Calculations on FeNi<sub>2</sub> [I4<sub>1</sub>/amd] with r²SCAN yield a magnetic moment of 1.48 μB/atom. As measured, FeNi2 (alloy, Fm-3m) has a saturation moment per atom of 1.444 μB (2 K, SQUID).

With PBEsol, we obtain for the (11-20) surface of CoAl5 [P-3m1] (8.4 Å film) a magnetic moment of 0.10 μB/atom.

With r2SCAN+rVV10, we obtain for a (001)-oriented surface of CoPd<sub>2</sub>Ni<sub>5</sub> [Immm] (film 7.5 angstroms in thickness) a magnetic moment of 0.82 μB/atom.

Calculations on V<sub>2</sub>Ni<sub>3</sub>PtSi<sub>6</sub> [Fmm2] with r²SCAN yield a magnetic moment of 0.16 μB/atom.

With HSE06+D3(BJ), we obtain for an atomically thin sheet of HfTiVSe<sub>6</sub> [Cm] (2 ML) a magnetic moment of 0.18 μB/atom.

Calculations on a (001)-oriented surface of Mo<sub>4</sub>AlS<sub>8</sub> [I-4m2] (film 9.7 angstroms in thickness) with r²SCAN yield a magnetic moment of 0.08 μB/atom.

With BEEF-vdW, we obtain for a (100)-oriented surface of InMnF<sub>3</sub> [Ama2] (film 8.1 angstroms in thickness) (remark: not the ground state) a magnetic moment of 1.00 μB/atom.

Calculations on VGe<sub>2</sub>O<sub>6</sub> [C2/c] with HSE06 yield a magnetic moment of 0.11 μB/atom.

Calculations on Ir2Ni12CuAg [Cmmm] with BEEF-vdW yield a magnetic moment of 0.53 μB/atom.

With PBEsol+SOC, we obtain for Ni<sub>3</sub>Fe<sub>2</sub>Cu<sub>3</sub> [Cmmm] a magnetic moment of 0.96 μB/atom.

Calculations on a (311)-oriented surface of L12 TiCo<sub>3</sub> [Pm-3m] (film 5.3 angstroms in thickness) with r²SCAN (remark: doubtful) yield a magnetic moment of 0.92 μB/atom.

With PBEsol+U+SOC, we obtain for a (11-20)-oriented surface of LiCrSe<sub>2</sub> [R-3m] (film 14.6 angstroms in thickness) a magnetic moment of 0.75 μB/atom.